Simulation summary

Compound  Symmetry  Case  Functional  Calculated band gap E_g [eV]  experiment
tetragonal Ga3P2Sb  I-4m2  -4.5% biaxial strain in the (110) plane, other dimensions held  HSE06@PBE  1.06  Ga3P2Sb (alloy, F-43m): band gap = 1.65 eV (film)